DFT results

CuGeBi (P3m1) / r2SCAN-L / volume per atom 22.5 Å3/atom
w-boron arsenide, pressure: 8 GPa / DFT-PBEsol / volume per atom 12.9 Å3/atom [measured: BAs (F-43m) at ambient pressure: volume 13.63 Å³/atom (diffraction)]
Ga3AlPAs3 (Amm2), (001) biaxial strain, ε = -0.75% / GFN1-xTB (tight binding) / volume per atom 22.8 Å3/atom
Pd2PtAl (P4/mmm) / LAK / volume per atom 15.4 Å3/atom